Calculated properties

We ran HSE06 on CaSiB2O6 (space group P1) and found that its computed least direct gap is 7.20 eV.
When Al1 Cu1 Te4 Zn2 (space group I-4, No. 82) is calculated with HSE06, the computed least direct gap is 2.04 eV.
We ran PBE on ZnBeCl4 (space group I-4) and found that its computed least direct gap is 4.89 eV.
We ran r2SCAN+U on Cl3 V1 (space group P-1, No. 2) and found that its computed least direct gap is 1.50 eV. Experiment gives Cl3 V1 (R-3) a band gap of 2.08 eV (film, 1 layer, 4.3 K, scanning tunnelling spectroscopy).
We ran r2SCAN on cubic LaH3 and found that its computed least direct gap is 0.29 eV. As measured, it has an optical gap of 1.87 eV.
We ran r2SCAN+rVV10 on Ba1 Sb2 Zn2 (space group Pnma, No. 62) and found that its computed least direct gap is 0.07 eV.
When Ca2 Mn3 O12 Sb2 (space group R3, No. 146) is calculated with r2SCAN, the computed least direct gap is 1.70 eV.
When Ga4B9N9Se4 (space group P3m1) is calculated with HSE06, the computed least direct gap is 3.04 eV.
When Rb2(OH)2·H2O (space group Pm) is calculated with HSE06, the computed least direct gap is 4.87 eV.
When Ba2CoTi2O7 (space group C2/c) is calculated with r2SCAN+U, the computed least direct gap is 2.19 eV.
We ran r2SCAN+rVV10 on Sr2FeO3Cl (space group P4/nmm) and found that its computed least direct gap is 2.05 eV.
We ran HSE06 on ordered Sr0.5Ca0.5PSe3 (space group R3, No. 146) and found that its computed least direct gap is 3.59 eV.